Calculated properties

Ge1 Na1 Sb1 Te3 in P3m1, trigonal
functional: DFT (r2SCAN)
atomic volume: 30.2 A^3/atom

O4 Y2 in C2/m, monoclinic
functional: r2SCAN+rVV10
atomic volume: 12.8 A^3/atom
measured: O4 Y2 (P21/c): volume 17.16 Å³/atom (diffraction)

hexagonal LiZnSb in P63mc
functional: hybrid DFT (HSE06)
atomic volume: 20.4 A^3/atom

P3 Y1 Zn3 in Cmcm, orthorhombic
functional: DFT (r2SCAN)
atomic volume: 19.3 A^3/atom

LiLaBi2 in P4/nmm
functional: r2SCAN+rVV10
atomic volume: 28.2 A^3/atom

orthorhombic zirconium(IV) nitride
functional: r2SCAN+rVV10
atomic volume: 12.3 A^3/atom
measured: Zr3N4 (I-43d): volume 10.94 Å³/atom (diffraction)

As2 Ba1 O6 in C2/c, monoclinic
functional: hybrid DFT (HSE06)
atomic volume: 14.3 A^3/atom

Ti8CO4 in P-4m2
functional: r2SCAN+rVV10
atomic volume: 11.4 A^3/atom

Ca1 Cr1 La1 Mo1 O6 in Pc, monoclinic
functional: DFT (r2SCAN)
atomic volume: 11.9 A^3/atom

C1 Cu1 F3 O3 Se1 in R3̄, rhombohedral
functional: r2SCAN+rVV10
atomic volume: 13.5 A^3/atom

F7 Tl3 U1 in Cm, monoclinic
functional: r2SCAN+rVV10
atomic volume: 19.3 A^3/atom

Co1 Ga7 In8 Sb16 in I4̄2m, tetragonal
functional: r2SCANh
atomic volume: 31.4 A^3/atom

Cs1 Ga1 Se3 in P2₁/c, monoclinic
functional: r2SCAN+rVV10
atomic volume: 31.7 A^3/atom
measured: volume 32.34 Å³/atom (diffraction)

C1 Ta1 Zr1 in C2/m, monoclinic
functional: DFT (r2SCAN)
atomic volume: 15.4 A^3/atom

Al1 Fe3 Ga2 Si3 in Cmcm, orthorhombic, no spin
functional: DFT (r2SCAN)
atomic volume: 12.6 A^3/atom

Cd1 Zn2 in Fm3̄m, cubic
functional: DFT (r2SCAN)
atomic volume: 19.9 A^3/atom